DFT results

compound, space group, system, functional, remark, result, measured
LaOBiS2, No. 129, under uniaxial strain of +0.75% in the [110] direction, PBE+D3(BJ), -, computed VBM–CBM gap 0.86 eV, "unstrained LaOBiS2 (tetragonal layered, CeOBiS2 type, P4/nmm): band gap 1.0 eV (powder, diffuse reflectance)"
Mo4S3Se2Te3, No. 6, -, PET-OMAD-S+D3(BJ) (machine-learned potential), without LO-TO splitting, highest-frequency Γ mode without LO–TO splitting 405 cm^-1, -
Ag6FeO4, No. 186, -, r2SCAN, -, net spin moment 0.00 μB per atom, -
PtNi3, No. 47, under uniaxial strain of +0.8% in the [010] direction, PBEsol, -, net spin moment 0.58 μB per atom, unstrained Ni0.75Pt0.25 (alloy): saturation moment per atom 0.44 μB
B2 PdAl, -, -0.5% (110) biaxial strain, PBE, -, mean density of states in a window of roughly ±0.2 eV centred on EF 0.320 states/eV per atom; Fermi velocity averaged over the Fermi surface 10.41 10⁵ m/s; strain energy 0.582 meV/atom; half-trace of the in-plane stress tensor (compression negative) -1.296 GPa, -
SbB2N3, No. 156, -, rev-vdW-DF2, -, mean density of states in a window of roughly ±0.4 eV centred on EF 0.105 states/eV per atom, -
glaserite-type K3ScV2O8, -, -, PBE+U, -, ΔEf -2.71 eV per atom, -
2H-WSSe, -, -, HSE06@PBE, -, computed VBM–CBM gap 1.36 eV, "WSSe (P3m1): optical gap 1.9 eV (film, 1 layer, 0 K, photoluminescence)"
HfSiO4, No. 216, -2.25% (001) biaxial strain, PBEsol, -, strain energy 4.964 meV/atom; half-trace of the in-plane stress tensor (compression negative) -1.537 GPa, -
MnTe, No. 166, -, MS2, -, maximum spin magnetic moment on a single atom 4.201 Bohr magnetons, "MnTe (NiAs type, P63/mmc): ordered moment 5 μB (for Mn)"
B3 MgO, -, -, rigid-ion Morse (force field), -, arithmetic mean of the Voigt and Reuss shear moduli 29.96 GPa; polycrystalline Young's modulus (Hill) 83.04 GPa; elastic modulus C11 135.6 GPa; elastic modulus C12 114.2 GPa; elastic modulus C44 57.88 GPa, "MgO (Fm-3m): Young's modulus 303.4 GPa (ceramic); MgO (periclase, Fm-3m): shear modulus 131 GPa (298 K, VRH aggregate from single-crystal moduli)"
zincblende GaBi, -, -1% (110) biaxial strain, RPBE, without LO-TO splitting, highest-frequency Γ mode without LO–TO splitting 170 cm^-1, -